Al1 Sb1 (space group F-43m, No. 216), lattice parameters set to GaSb values | LDA (VWN) | calculated band gap: 1.13 eV; vs observed: unstrained Al1 Sb1 (sphalerite, F-43m): band gap = 1.6 eV (298 K)
Cd4 S2 Se1 Te1 (space group P3m1, No. 156) | MACE-MPA-0 (machine-learned potential) (remark: without LO-TO splitting) | highest zone-center phonon: 258 cm⁻¹
As2 Eu1 Ga2 (space group P2/m, No. 10) | PBE+U | lattice constant a: 9.637 Å | lattice constant b: 4.098 Å | lattice constant c: 12.62 Å | β of the conventional cell: 95.50 °; vs observed: a = 9.495, b = 4.029, c = 12.424 Å (single crystal, 100 K, single-crystal X-ray diffraction, on the paper's own axes)
BaCaTi2O6 (space group P4mm), +3% biaxial strain in the (001) plane | MS2 | calculated band gap: 2.07 eV
Al1 Fe1 Zr1 (space group Amm2, No. 38) | PBE | magnetic moment: 0.41 μB per atom
O8 Si3 Zr1 (space group Immm, No. 71) | PBEsol | volume: 9.1 Å³ per atom
Ce2InO2 (space group I4/mmm) | SevenNet-0 (machine-learned potential) | volume: 21.1 Å³ per atom
Hf1 Mo2 N3 (space group P-3m1, No. 164) | PBEsol (remark: doubtful) | lattice constant c: 17.16 Å | mean distance from the Hf site to its 6 nearest neighbours: 2.242 Å
O4 Pb3 (space group P42/mbc, No. 135), [100] axis strained uniaxially by -1% | PBEsol | volume: 18.5 Å³ per atom; vs observed: unstrained O4 Pb3 (P42/mbc): volume = 18.20 Å³/atom (293 K, diffraction)
fcc Co | r²SCAN | elastic Debye temperature: 511.9 K; vs observed: Debye temperature = 410 K (cubic)
Al1 Ga1 N3 Sc1 (space group Imm2, No. 44) | GW (G0W0@PBE) | calculated smallest direct gap: 3.244 eV
Cd1 S2 Se2 Zn3 (space group R3m, No. 160) | MACE-MPA-0 (machine-learned potential) (remark: without LO-TO splitting) | highest zone-center phonon: 309 cm⁻¹
Cd4 Se5 Zn1 (space group I-4m2, No. 119), [001] axis strained uniaxially by +0.8% | r²SCAN | lattice constant a: 4.243 Å | lattice constant c: 30.68 Å | density: 5.471 g/cm³ | mean distance to the nearest neighbour: 2.603 Å | shortest distance from Zn to its first shell of neighbours: 2.494 Å | longest distance from Zn to its first shell of neighbours: 2.494 Å
zincblende GaP, pressure: 4 GPa | HSE06@PBE | calculated smallest direct gap: 2.883 eV; vs observed: GaP (zincblende, F-43m) at ambient pressure: smallest direct gap = 2.78 eV (300 K, at zone centre)
Ga5Al3Se6S2 (space group P3m1), +2% biaxial strain in the (0001) plane | PBE+D3(BJ) | strain normal to the (0001) plane: -1.140 %
Ni3 Sb1 (space group P63/mmc, No. 194), under biaxial strain of +1% in the (0001) plane | PBEsol | lowest optical phonon at the zone centre (negative if imaginary): 98.13 cm⁻¹